Simulation summary

tetragonal Ru$_2$Al$_3$ [I4/mmm, tetragonal], -1% isotropic strain within the (001) plane
functional: PBEsol
computed bandgap energy: 0.00 eV

rhombohedral hafnium [R$\bar{3}$m, rhombohedral]
functional: BEEF-vdW
computed bandgap energy: 0.00 eV
observed: Hf (P63/mmc): band gap = 0 eV (a metal, no gap)

monoclinic B$_2$ClBr$_5$ [Pm, monoclinic], under 1 GPa pressure
functional: HSE06+D3
computed bandgap energy: 4.88 eV

orthorhombic Ti$_2$NbN$_3$ [Immm, orthorhombic], -3% isotropic strain within the (010) plane
functional: BLYP
computed bandgap energy: 0.00 eV

rhombohedral MnInF$_6$ [R$\bar{3}$m, rhombohedral]
functional: HSE06
computed bandgap energy: 0.00 eV

monoclinic PtV$_2$SnS$_8$ [P2/m, monoclinic]
functional: rVV10
computed bandgap energy: 0.00 eV

trigonal SrMnSeO$_6$ [P312, trigonal]
functional: evGW0@r2SCAN
computed bandgap energy: 3.49 eV

orthorhombic palladium disulfide [Pnnm, orthorhombic], +2.4% isotropic strain within the (100) plane
functional: r2SCAN
computed bandgap energy: 0.00 eV
observed: unstrained PdS2 (Pbca): band gap = 0.8 eV (powder, upper end of quoted experimental range 0.7-0.8 eV)

monoclinic SrP$_3$ [C2/m, monoclinic]
functional: sX-LDA
computed bandgap energy: 0.00 eV

MgCN2 [C2/m]
functional: LDA
computed bandgap energy: 3.56 eV

tetragonal Ba$_2$ZrS$_2$Te$_2$ [I4/mmm, tetragonal], -3% uniaxial strain parallel to [001]
functional: LDA
computed bandgap energy: 0.00 eV

tetragonal Ni$_2$GeSi [P4/nmm, tetragonal], (001) biaxial strain, ε$_∥$ = +3%, ε$_⊥$ = 0
functional: LDA
computed bandgap energy: 0.00 eV

Sr2Ag2ZrSe4S [Cm]
functional: GW (G₀W₀@r2SCAN)
computed bandgap energy: 1.08 eV

monoclinic CoNi$_4$Cu$_3$ [P2/m, monoclinic], (001) biaxial strain, ε$_∥$ = +2%, ε$_⊥$ = 0
functional: WC
computed bandgap energy: 0.00 eV

Rb2AsGeH [P21/m], on the lattice of Rb2AsSnH
functional: PBEsol
computed bandgap energy: 0.00 eV

trigonal Sn$_3$Se$_4$Te$_2$ [P3m1, trigonal]
functional: r2SCAN
computed bandgap energy: 0.00 eV